DFT results

formula & symmetry & system & theory & remark & calculated direct gap E$_{g}$,dir [eV] & expt. \\
\hline
PtHfSe$_{4}$ & P2/m & - & DFT-PBEsol & doubtful: the gap is so narrow that the bands may be crossed or inverted & 0.445 & - \\
Cu3AsS4 & P-43m & - & DFT-HSE06 & doubtful: the step to a band edge, which was taken from another method's bands, may not hold here & 1.294 & Cu3AsS4 (Pmn21): smallest direct gap 1.44 eV (optical and photocurrent spectra) \\
CuK$_{2}$SbCl$_{6}$ & Fm-3m & - & DFT-PBE & - & 1.757 & - \\
SnSSe & Cc & - & GW (G0W0 from PBE) & - & 2.009 & - \\
AlGa$_{3}$Sc$_{4}$N$_{8}$ & Pm & - & DFT (LDA) & - & 2.630 & - \\
Au$_{3}$CsSe$_{2}$ & P-3m1 & on the lattice of RbAu3Se2 & GW (G0W0 from LDA) & - & 2.857 & - \\
CuGaSSe & Pmm2 & - & HSE03 & - & 1.086 & CuGaSSe (I-42d): optical gap 1.92 eV (absorption) \\
SnGeN2 & Ima2 & +0.5% biaxial strain in the (001) plane & PBE0@PBE & - & 2.846 & - \\
InGaN2 & P3m1 & +2% biaxial strain in the (0001) plane, other dimensions held & GLLB-SC & - & 0.710 & In0.5Ga0.5N (alloy, wurtzite, P63mc): band gap 1.75 eV (film, 295 K, optical absorption) \\
Sr2TiGeO6 & Fm-3m & - & PBEsol+U & - & 2.992 & - \\
BiSbTe$_{3}$ & - & 2D form, +1% biaxial strain in its plane & PBE0@PBE & - & 1.937 & - \\
ordered Si$_{0.5}$Ge$_{0.5}$ & Imm2 & +0.8% uniaxial strain along [100] & GFN1-xTB (tight binding) & - & 0.246 & - \\
InTe & C2/m & -1.5% biaxial strain in the (001) plane & r2SCAN+D3(BJ) & - & 0.497 & unstrained InTe (I4/mcm): band gap 0.22 eV (polycrystal, optical absorption) \\
cubic LaAlO3 & Pm-3m & +2.4% biaxial strain in the (111) plane, other dimensions held & rSCAN & - & 3.967 & unstrained LaAlO3 (perovskite, R-3c): band gap 5.6 eV \\
B1 CsCl & - & +2% uniaxial strain along [110], other dimensions held & DFT-HSE06 & - & 6.242 & unstrained CsCl (Pm-3m): band gap 8.2 eV \\
YNaAsBr & R3m & - & PBEsol0 & - & 3.507 & - \\
NbAsO$_{5}$ & P4/nmm & +2% uniaxial strain along [110] & PBE0@PBE & - & 5.902 & - \\
zinc-blende ZnS & - & - & GW (G0W0 from PBE) & - & 3.154 & band gap 3.7 eV (zinc blende) \\
PbSrBa$_{2}$O & P4/mmm & +1.2% biaxial strain in the (001) plane & DFT-HSE06 & - & 0.184 & - \\
Al2PCl2Br & P2/m & - & HSEsol & - & 2.680 & - \\
AlTlMg$_{2}$Cl$_{8}$ & Cmmm & at 1.5 GPa & DFT-PBEsol & - & 2.663 & - \\
BaCa2PAs & P4mm & -1.6% biaxial strain in the (100) plane & HSE06@PBE & - & 2.513 & - \\
cubic BAs & F-43m & - & GW (G0W0 from PBE) & - & 4.136 & smallest direct gap 4.12 eV (298 K, ellipsometry) \\
Al$_{2}$GaInO$_{6}$ & Cm & +1% biaxial strain in the (001) plane & GLLB-SC & - & 5.071 & - \\